DFT results

SnGe5Te6 (P2/m) was studied in PET-OMat-S (machine-learned potential), where its lowest optical phonon frequency at Γ (imaginary shown as negative) equals -92.49 cm-1.

Within PBEsol+U, ZnAl2S2TeSe (P1) is found to have a mh* (harmonic average over directions) of 0.893 m_0.

RbLiHfF6 (P312) was studied in PBEsol (remark: doubtful), where its mh* (harmonic average over directions) equals 5.657 m_0.

ordered Mg0.2Zn0.8Se0.8Te0.2 (Imm2) (-2.4% biaxial strain in the (001) plane) was studied in PBEsol (remark: doubtful), where its mh* (harmonic average over directions) equals 0.276 m_0.

Ca8Bi3SbO2 (Amm2) was studied in r2SCAN, where its electron band mass equals 0.24 m_0.

TlFeSe2 (C2/m) was studied in r2SCAN (remark: not the ground state; doubtful), where its unit-cell edge length a equals 12.03 Å, its cell parameter along the b axis equals 5.252 Å, its c-axis length equals 7.059 Å, its ρ_calc equals 7.080 g/cm³, its nearest-neighbor distance averaged over all atoms equals 2.464 Å and its conventional unit-cell parameter β equals 118.3 °. As measured, it has a = 11.968, b = 5.48, c = 7.095 Å (powder X-ray diffraction, on the paper's own axes).

GeZr3SnO10 (R3m) was studied in PBEsol, where its computed direct gap Eg,dir equals 2.394 eV.

Within rev-vdW-DF2, Cu2TiTe3 (P2_1/m) is found to have an average volume per atom of 24.0 A^3/atom. Experimentally, Cu2TiTe3 (C2/m) has a volume of 22.98 Å³/atom (diffraction).

LaNiSn (P-62m) was studied in vdW-DF2, where its N(E) within ~0.2 eV of EF equals 0.414 states/eV per atom.

Ti2FeCoNi2GaAl (Pmm2) was studied in PBEsol, where its average volume per atom equals 12.1 A^3/atom.

InAu2Bi (Pmmn) was studied in SOGGA, where its N(E) within ~0.4 eV of EF equals 0.389 states/eV per atom.

Within HSE12s, a 2D form of MgCl2 (+0.5% biaxial strain in its plane) is found to have an E_vac − E_VBM of 9.43 eV.